Ag1 S1 Tl1 (010) surface (Pnma, #62), film 4.3 angstroms in thickness
functional: LDA
ionization potential: 4.57 eV

Mn1 Ru1 V6 (Amm2, #38), neutral antisite vanadium on the manganese sublattice, 32 atoms per supercell
functional: HSE06
density of states within about 0.4 eV of the Fermi level: 0.730 states/eV per atom

B3 Si1 (C2/m, #12)
functional: LDA
computed widest gap near the Fermi level: 1.403 eV
computed gap between filled and empty levels: 1.403 eV
experiment: B3 Si1 (Imma): band gap = 2.0 eV (diffuse reflectance)

Sc5Ga2Si (Fmmm), neutral Sc vacancy (11-fold site), 32-atom cell, from the pure elements
functional: HSE06
remark: doubtful: it includes the strain energy of another functional's geometry
defect formation energy: 2.05 eV

Ga2 In2 La3 (C2/m, #12)
functional: BLYP
density of states within about 0.2 eV of the Fermi level: 0.830 states/eV per atom

Ag1 Cu1 Hg1 S4 Si1 (100) surface (I-4, #82), film 8.3 angstroms in thickness
functional: r²SCAN
ionization potential: 5.80 eV

Ga7 P3 Sb4 (Cm, #8), cadmium atom occupying a gallium lattice site (site 1 of 7), 1 in every 21 substituted
functional: PBEsol
substitution energy: 0.74 eV

chalcopyrite ZnSnAs2 (I-42d, #122), rhodium atom occupying a zinc lattice site, 1 in every 8 substituted
functional: optB88-vdW
computed gap between filled and empty levels: 0.000 eV